DFT results

1. chalcopyrite zinc tin diphosphide (110) surface, film thickness 7.9 Å: PBE (remark: doubtful: it includes the strain energy of another functional's geometry) E_surf 0.74 J/m2
2. Zn2MgS2Se (No. 156), neutral selenium self-interstitial (Se(i)), periodic cell with 24 atoms: HSE06@PBE calculated largest energy gap near the Fermi level 2.685 eV, calculated energy gap between occupied and unoccupied states 2.685 eV
3. TiHfN2 (No. 123): r2SCAN near-Fermi-level density of states (DOS, window half-width ≈ 0.4 eV) 0.405 states/eV per atom
4. cristobalite-type boron orthophosphate, germanium replacing boron (Ge(B)), sublattice concentration 1/5: r2SCAN lattice parameter a 4.501 Å, cell parameter along the c axis 6.830 Å, average distance from the impurity site to the 4 nearest atoms 1.904 Å, relative change in mean atomic volume 9.562 %
5. Mo2W3Nb2 (100) surface (No. 12), film thickness 9.9 Å: r2SCAN electron work function 3.84 eV
6. SiSn (P3m1), Bi substituting for Sn (next to 4 Sn), 1 in 12: PBE near-Fermi-level density of states (DOS, window half-width ≈ 0.4 eV) 0.236 states/eV per atom
7. beta-brass (ZnCu), (110) slab, film thickness 6.3 Å: revPBE+D3(BJ) (remark: doubtful: it includes the strain energy of another functional's geometry) E_surf 2.16 J/m2
8. trigonal platinum dibismuthide (No. 157), neutral bismuth-site vacancy (V(Bi)) (site 3 of 3), 27-atom supercell, Pt-rich conditions: PBEsol (remark: doubtful: it includes the strain energy of another functional's geometry) E_f 1.27 eV
9. WCr3O8 (Cmmm), neutral O vacancy (site 1 of 3), 24-atom cell: PBEsol near-Fermi-level density of states (DOS, window half-width ≈ 0.4 eV) 0.324 states/eV per atom, spin polarization ratio near the Fermi energy 57.09 %, cell spin magnetic moment 17.4 Bohr magnetons, maximum site-projected spin moment 2.797 Bohr magnetons
10. 2H-tungsten(IV) sulfide, free-standing 2D crystal, 2-layer: PW91 EA 3.96 eV [lab value: WS2 (R3m): electron affinity 3.62 eV (film, 1 layer, inverse photoemission with UPS)]
11. Mg2Li (10-10) surface (No. 155), film thickness 6.3 Å: MEAM (force field) E_surf 0.66 J/m2
12. TiZrHfN3 (010) surface (No. 44), film thickness 8.9 Å: PBE (remark: doubtful: it includes the strain energy of another functional's geometry) E_surf 1.43 J/m2
13. Al3In3AuCuCo2 (No. 6): LAK (remark: doubtful: it includes the strain energy of another functional's geometry) E_f -0.02 eV/atom
14. zinc monoselenide, (110)-oriented film, ca. 10 Å thick: HSE06@PBE EA 3.48 eV
15. stishovite (SiO2) (P42/mnm), (110) surface, 14.8 Å film: SevenNet-l3i5 (machine-learned potential) E_surf 1.18 J/m2 [lab value: SiO2 (phase not stated): mean surface energy 0.287 J/m² (surface free energy in vacuo)]
16. MoWS2Te2 (No. 187), neutral interstitial hydrogen atom (H(i)), 24-atom simulation cell, with respect to the elemental phases: rev-vdW-DF2 E_f 0.20 eV
17. Sn2TaS5Se (No. 8): PBE+D3(BJ) mean atomic volume 22.9 Å³ per atom
18. Si3GeSn2 (No. 156), neutral germanium antisite on the silicon site (Ge(Si)) (next to 3 Si and 1 Sn), 24-atom simulation cell, with respect to the elemental phases: vdW-DF-cx (remark: doubtful: it includes the strain energy of another functional's geometry) E_f -0.10 eV
19. Ta4C3 (R3m), Cl substituting for C (site 1 of 3), 1 in 12: PBE lattice parameter a 3.163 Å, cell parameter along the c axis 31.08 Å, average distance from the impurity site to the 6 nearest atoms 2.467 Å, relative change in mean atomic volume 3.101 %
20. TiHf3C2N2 (110) surface (No. 99), film thickness 4.5 Å: PBE electron work function 2.68 eV
21. 3R-calcium disilicide (No. 166), neutral silicon-site vacancy (V(Si)), -1.2% biaxial strain in the (0001) plane, 48-atom supercell: PBEsol average nearest-neighbor outward relaxation at the defect site -0.119 Å, maximum host-atom displacement Δr_max 0.122 Å
22. reidite (ZrSiO4) (I41/a), (001) surface, 8.0 Å film: PBE EA 3.34 eV
23. PbNi4CaSi2 (No. 187): PBEsol near-Fermi-level density of states (DOS, window half-width ≈ 0.4 eV) 0.590 states/eV per atom
24. ZrHfSSe3 (No. 156), neutral zirconium antisite on the selenium site (Zr(Se)) (site 2 of 3), 24-atom simulation cell, with respect to the elemental phases: PBE+D3(BJ) E_f 2.75 eV
25. Cr2I3Br3, free-standing 2D crystal: r2SCAN mean nearest-neighbour (NN) spacing 2.604 Å, vertical distance between the top and bottom atoms 2.997 Å, lattice parameter a 6.713 Å, average distance from I to its 2 nearest neighbors 2.718 Å
26. Ni2Pd2PtFe (100) surface (No. 5), film thickness 4.3 Å: r2SCAN near-Fermi-level density of states (DOS, window half-width ≈ 0.2 eV) 0.805 states/eV per atom, spin polarization ratio near the Fermi energy -53.71 %, maximum site-projected spin moment 3.372 Bohr magnetons
27. Zr2OsCu (P4/mmm): PBE mean atomic volume 17.6 Å³ per atom
28. NbVSe4 (No. 65): MACE-MPA-0 (machine-learned potential) E_f -0.61 eV/atom
29. Zr4HfCN4 (No. 8), neutral nitrogen-site vacancy (V(N)) (site 4 of 4), 30-atom simulation cell, with respect to the elemental phases: PBE E_f 3.18 eV
30. lithium fluoride (110) surface (No. 225), film thickness 12.9 Å: HSE06@PBE EA 0.91 eV [lab value: LiF (Fm-3m): electron affinity 1 eV (nanostructure, 15 nm nanocrystalline film on Si(001), not epitaxial, (e)]
31. vulcanite (cupric telluride), free-standing 2D crystal, 2-layer: PBE+D3(BJ) near-Fermi-level density of states (DOS, window half-width ≈ 0.2 eV) 0.341 states/eV per atom
32. NbW3S7Se (P3m1): GFN1-xTB (tight binding) near-Fermi-level density of states (DOS, window half-width ≈ 0.4 eV) 0.251 states/eV per atom